First-principles data

tetragonal LiPt₈ in I4/mmm, at the lattice parameters of Pt₈Cu by DFT (r2SCAN) => elastic constant C33 319.5 GPa, elastic constant C44 110.9 GPa, Poisson's ratio (Hill average) 0.328, longitudinal speed of sound in a polycrystal 4.280 km/s, transverse speed of sound in a polycrystal 2.164 km/s, elastic Debye temperature 293.4 K
Cl in I-43m by DD-RSH-CAM => calculated band gap 7.6 eV
Hf4Ru5In in P4/mmm by MACE-MPA-0 (machine-learned potential) => bulk modulus 187 GPa
tetragonal SbSc₄Te₄ in I4/m by DFT (r2SCAN) => volume 28 Å³ per atom
Sc4Co2PdZn in R-3m, no spin by DFT (r2SCAN) => density of states within about 0.4 eV of the Fermi level 0.610 states/eV per atom
tetragonal Au₂Ga₂Sr in P4/nmm, at a pressure of 1 GPa by DFT (r2SCAN) => density of states within about 0.2 eV of the Fermi level 0.418 states/eV per atom
monoclinic BaO₈P₂Se in C2/m, (001) in-plane biaxial strain of -4.5% by hybrid DFT (HSE06) => calculated band gap 4.0 eV
FeB-type zirconium monogermanide, (001) in-plane biaxial strain of -2.25% by DFT (r2SCAN) => volume 18 Å³ per atom
tetragonal Bi₃Ga₄Sb in I4mm by hybrid DFT (HSE06) => density of states within about 0.2 eV of the Fermi level 0.180 states/eV per atom
rhombohedral Al₃CuPt₃ in R3m by DFT-PBEsol => density of states within about 0.2 eV of the Fermi level 0.456 states/eV per atom
cubic cesium platinum iodide in Fm-3m, (111) in-plane biaxial strain of +1.5% by PET-MAD-S 1.6 (machine-learned potential) => volume 43 Å³ per atom; vs observed: unstrained Cs2PtI6 (Fm-3m): volume = 40.73 Å³/atom (diffraction)
Sr3Cu2Zn2As4 in P-3m1, +2.4% biaxial strain in the (0001) plane by OFR2 => calculated band gap 0.0 eV
C6H9N5Pd in P-1 by DD-r²SCANH => calculated band gap 6.6 eV
orthorhombic Hf₄O₄S₃Te in Amm2 by HSE06+D3 => energy relative to the I4mm order with 57% unlike pairs 3.340 meV/atom
orthorhombic CrPd₂ in Cmcm by PBEsol+DMFT (remark: not the ground state) => largest lasting moment of a d shell in the paramagnet 4.247 μB, largest instantaneous moment of a d shell 4.350 μB
U2NBiSe2 in P-4m2 by DFT (r2SCAN) => volume 23 Å³ per atom
WSiO4 in Pmm2, Pmm2 order with 40% unlike pairs by DFT (r2SCAN) (remark: doubtful) => energy relative to the I41md order -21.16 meV/atom
cubic Rh₃Ti in Pm-3m, [110], [001] shear strain component = +5.4% by DFT (r2SCAN) => density of states within about 0.2 eV of the Fermi level 0.880 states/eV per atom, mean Fermi velocity 4.169 10⁵ m/s, energy relative to the unstrained cell 22.53 meV/atom, shear stress 9.606 GPa
rhombohedral V₄W in R-3m, at a pressure of 3 GPa by DFT (r2SCAN) => density of states within about 0.2 eV of the Fermi level 1.359 states/eV per atom
hexagonal GeSb4Te7 in P-3m1, +1.5% shear strain between [0001] and [1-100] by SCAN+rVV10 (remark: doubtful: the gap is so narrow that the bands may be crossed or inverted) => calculated band gap 0.0 eV; vs observed: GeSb4Te7 (amorphous): optical gap = 0.5 eV (film, optical transmission)
tetragonal Au₂Mo₃ in I4/mmm by r²SCAN+SOC => volume 16 Å³ per atom
Pt3In2 in P63/mmc, -1% uniaxial strain along [1-100] by DFT-PBEsol => energy relative to the unstrained cell 1.340 meV/atom, uniaxial stress, positive in tension -2.309 GPa
orthorhombic MoS₈TaVZr in Pmm2 by PBEsol+DMFT => largest lasting moment of a d shell in the paramagnet 0.826 μB, largest instantaneous moment of a d shell 1.887 μB, mass enhancement of the quasiparticles 1.653
cubic AlFe₂Re in F-43m, at the lattice parameters of MnFe₂Al by SCAN (remark: doubtful) => magnetic moment 0.9 μB per atom